crystal  space group  method  calculated minimum direct band gap [eV]  experiment
gray selenium (Se)  -  GGA-PBEsol  0.414  smallest direct gap = 1.95 eV (at an unstated temperature)
wurtzite GaP  P63mc  GW (G0W0@PBE)  2.247  GaP (P63mc): band gap = 2.19 eV (nanostructure, film, 10 K, photoluminescence excitation)